{"compound": "ordered Pt2AgIn0.5Ga0.5", "space_group": "#123", "system": "-2% (001) biaxial strain", "method": "PBEsol", "atomic volume [Å³/atom]": 15.6}
{"compound": "CrTa2Se4", "space_group": "#12", "system": "in the unit cell of HfTa2Se4", "method": "PBEsol", "magnetization M [Bohr magnetons per atom]": 0.53}
{"compound": "NaNbS3", "space_group": "#38", "method": "r2SCAN", "E_form [eV atom⁻¹]": -1.06}
{"compound": "ordered TiGa0.5Al1.5", "space_group": "#166", "system": "in the unit cell of Hf2GaAl3", "method": "HSE06", "VRH shear modulus G [GPa]": 76.76, "Young's modulus (Voigt–Reuss–Hill average) [GPa]": 176.0, "c11 [GPa]": 186.3, "c12 [GPa]": 30.38, "c13 [GPa]": 33.15, "c33 [GPa]": 181.2}
{"compound": "Eu3HgSTe3", "space_group": "#160", "system": "+3% (11-20) biaxial strain", "method": "r2SCAN", "DOS within ~0.2 eV of E_F [states/eV per atom]": 1.813, "DOS spin polarization near E_F [%]": 96.12, "maximum local spin moment [μB]": 6.884, "energy difference ΔE with respect to the unstrained lattice [meV atom⁻¹]": 9.027, "average in-plane stress (tensile positive) [GPa]": 1.651}
{"compound": "Zn6SSe2Te3", "space_group": "Amm2", "method": "Stillinger-Weber (force field)", "aggregate shear-wave velocity V_S [km s⁻¹]": 2.472, "Debye temperature from elastic constants [K]": 281.4}
{"compound": "MgAgGaSe3", "space_group": "Cm", "method": "PET-OMat-S+D3(BJ) (machine-learned potential)", "lowest optical-branch frequency at the BZ center (negative for an imaginary mode) [cm-1]": 29.54}
{"compound": "Ni5CdAs", "space_group": "P4/mmm", "method": "PET-OMat-S (machine-learned potential)", "c44 [GPa]": 59.45, "VRH Poisson's ratio": 0.357, "longitudinal sound velocity v_l (polycrystalline) [km s⁻¹]": 4.976, "aggregate shear-wave velocity V_S [km s⁻¹]": 2.343, "Debye temperature from elastic constants [K]": 332.8}
{"compound": "Cs2RbVF6", "space_group": "#2", "method": "PBE+U", "E_form [eV atom⁻¹]": -3.18}
{"compound": "CrFePt6", "space_group": "#123", "system": "+1.6% (110) biaxial strain", "method": "LDA (VWN)", "theoretical bandgap energy [eV]": 0.00}
{"compound": "Sr2MnWO6", "space_group": "P21/c", "system": "+1.6% biaxial strain in the (100) plane", "method": "PBEsol", "remark": "not the ground state", "atomic volume [Å³/atom]": 12.9, "lab value": "unstrained Sr2MnWO6 (P21/c): volume 12.92 Å³/atom (diffraction)"}
{"compound": "Ti5Al", "space_group": "#189", "method": "OFR2", "atomic volume [Å³/atom]": 16.6}
{"compound": "NiCu3InBi", "space_group": "P3m1", "method": "PBEsol", "E_form [eV atom⁻¹]": 0.13}
{"compound": "PdSBr", "space_group": "#12", "system": "+3% (001) biaxial strain", "method": "r2SCAN+rVV10", "longest Br–X distance (X = first-shell neighbor) [Å]": 2.507, "lattice strain perpendicular to the (001) planes [%]": -2.292}
{"compound": "La6Sn3S2", "space_group": "#139", "method": "PBEsol", "E_form [eV atom⁻¹]": -1.05}
{"compound": "CsCl-type LaSb", "space_group": "Pm-3m", "method": "SCAN+rVV10", "atomic volume [Å³/atom]": 30.6, "lab value": "LaSb (Fm-3m): volume 33.93 Å³/atom (diffraction)"}
{"compound": "MgLu2S3", "space_group": "#164", "method": "PBEsol+SOC", "DOS within ~0.2 eV of E_F [states/eV per atom]": 0.250}
{"compound": "CaLaMg", "space_group": "#107", "method": "rMS-RPBEl", "E_form [eV atom⁻¹]": -0.01}
{"compound": "SrMgAg5", "space_group": "I-4m2", "method": "r2SCAN-L", "remark": "doubtful: it includes the strain energy of another functional's geometry", "E_form [eV atom⁻¹]": -0.19}
{"compound": "Sr2PtCoSi2", "space_group": "P-4m2", "system": "-0.8% biaxial strain in the (001) plane", "method": "OFR2", "atomic volume [Å³/atom]": 23.0}
{"compound": "Pb4SeS3", "space_group": "Cmmm", "method": "vdW-DF-cx", "remark": "doubtful: it includes the strain energy of another functional's geometry", "E_form [eV atom⁻¹]": -0.69}
{"compound": "CuNb13O33", "space_group": "#12", "system": "+3% (100) biaxial strain", "method": "HSE06", "longest Cu–X distance (X = first-shell neighbor) [Å]": 1.815, "lattice strain perpendicular to the (100) planes [%]": -2.346}
{"compound": "ErPdO2", "space_group": "#166", "method": "PBEsol", "E_form [eV atom⁻¹]": -2.07}
{"compound": "HfZr7C4P", "space_group": "#160", "method": "MACE-MPA-0 (machine-learned potential)", "atomic volume [Å³/atom]": 17.2}